Computed values

Compound & Space group & Case & Theory & Remark & Mean atomic volume [Å^3/atom] & experiment \\
\hline
BaPt3 & R-3m & uniaxially strained by -4.5% along [11-20] & HSE12 & - & 23.8 & - \\
HgF2 & Pnma & - & DFT (PBEsol) & - & 13.0 & HgF2 (Fm-3m): volume 14.17 Å³/atom (diffraction) \\
CuInSSe & I2_12_12_1 & uniaxially strained by -2.25% along [001] & DFT-LDA & - & 21.8 & - \\
TaV2N3 & R32 & - & r2SCAN meta-GGA & - & 9.3 & - \\
TaRuSb & F-43m & - & PET-MAD-S 1.6+D3(BJ) (machine-learned potential) & - & 19.1 & - \\
Ti6HfNb2In3 & Cmmm & ε_biax = -1.2% in the (001) plane & HSE12+SOC & - & 18.4 & - \\
Cu2PbTe3 & Imm2 & - & HISS & - & 29.5 & - \\
B2 IrAl & - & uniaxially strained by -0.75% along [001] & revTPSS & - & 13.3 & - \\
ZnHfN2 & I-42d & - & DFT (PBEsol) & - & 13.3 & - \\
NiCo4 & I4/m & - & SevenNet-0 (machine-learned potential) & - & 11.0 & - \\
TaV2Mn & Immm & - & HISS & - & 13.6 & - \\
ZnCdC2N4 & R-3m & (1+1) SL & r2SCAN meta-GGA & - & 11.9 & - \\
GaAl3P3Sb & Pmm2 & - & r2SCAN meta-GGA & - & 22.5 & - \\
Y3Pd2Cu & P4/mmm & - & SG4 & - & 20.6 & - \\
MnAg2AuS4 & I-42m & - & MACE-MPA-0 (machine-learned potential) & doubtful: it relaxed to a cell whose proportions differ from the given one's by over 8% & 22.2 & - \\
Au2Al2SSe3 & C2 & - & r2SCAN meta-GGA & - & 23.6 & - \\
Al3As2Sb & I-4m2 & pressurized to 2 GPa & DFT (PBEsol) & - & 24.2 & - \\
RbMgH2F & P4/mmm & uniaxially strained by +1.5% along [110] & PBEsol+D4 & - & 13.5 & - \\
Hf2MoPt & Fm-3m & - & DFT (PBEsol) & - & 17.4 & - \\
SZO & R-3c & - & TPSS & - & 14.1 & SrZrO3 (Pnma): volume 13.79 Å³/atom (diffraction) \\
SrCaMgPSb & Cmc2_1 & - & DFT (PBEsol) & - & 27.8 & - \\
ZnTaPt2 & Pmm2 & - & r2SCAN-L & - & 15.8 & - \\
AgGa2SbTe2 & I-4m2 & - & PBE0+SOC & - & 30.2 & - \\
gold monoiodide & P-3m1 & - & HSE06+D3 & - & 30.9 & AuI (P42/ncm): volume 32.48 Å³/atom (diffraction) \\